Computed values

As measured, HoPO4 (I41/amd) has a formation enthalpy of -1972 kJ/mol, or -3.406 eV/atom (powder, 298.15 K, oxide-melt solution calorimetry). Within r2SCAN+rVV10, zircon-type HoPO4 is found to have an enthalpy of formation of -3.38 eV per atom.
Within DFT-r2SCAN, a trigonal Li2Ti4O9(01-13) slab [P-3c1] is found to have an E_surf of 1.14 J m-2.